r2SCAN run on F6KScTl2 (space group Fm-3m) finished: volume = 18 Å^3/atom
r²SCAN+rVV10 run on AuF7Ru (space group P21) finished: volume = 14 Å^3/atom
r2SCAN run on NdO5Ru2 (space group C2/c) finished: volume = 11 Å^3/atom
r²SCAN+rVV10 run on AuHg2IrRh2Y2 (space group Pmmm) finished: volume = 18 Å^3/atom
r2SCAN run on Cs4S5W (space group P213) finished: volume = 39 Å^3/atom
r2SCAN run on CrFeN2 (space group I-42d) finished: volume = 11 Å^3/atom
r²SCAN+rVV10 run on Br2Co2O (space group Fddd) finished: volume = 17 Å^3/atom
r2SCAN run on TiV5GaSb (space group Pmm2) finished: volume = 15 Å^3/atom
r2SCAN run on C3CoFeGeTa2Ti (space group P4mm) finished: volume = 11 Å^3/atom
r2SCAN run on tetragonal garnet CaGeO3 finished: volume = 12 Å^3/atom; vs expt.: CaGeO3 (Pnma): volume = 10.32 Å³/atom (diffraction)
r2SCAN run on LaO5ScSr2 (space group C2/m) finished: volume = 16 Å^3/atom
r2SCAN run on BBeO5ScSr (space group Cm) finished: volume = 10 Å^3/atom
r2SCAN run on Ba2MoPdTe4 (space group P21/m) finished: volume = 34 Å^3/atom
r2SCAN run on Ga2S5SrZn (space group P1) finished: volume = 23 Å^3/atom
r2SCAN run on As4BaGa2La2 (space group Pc) finished: volume = 28 Å^3/atom
r2SCAN run on AgIn2Y2 (space group C2/m) finished: volume = 26 Å^3/atom
r2SCAN run on AgO2Y (space group R-3m) finished: volume = 16 Å^3/atom
r²SCAN+rVV10 run on SiAs2Se5 (space group P21/c) finished: volume = 27 Å^3/atom
r²SCAN+rVV10 run on AlDy2FrO5 (space group P21/c) finished: volume = 17 Å^3/atom
r²SCAN+rVV10 run on BiCu4O3 (space group P4/nbm) finished: volume = 13 Å^3/atom
r2SCAN run on HfMg3O5 (space group Pc) finished: volume = 10 Å^3/atom
r²SCAN+U+rVV10 run on NiZrSnO6 (space group P6322) finished: volume = 11 Å^3/atom
r²SCAN+rVV10 run on CO2Si2 (space group P21) finished: volume = 12 Å^3/atom
r²SCAN+U run on CrO3V (space group R3c) finished: volume = 10 Å^3/atom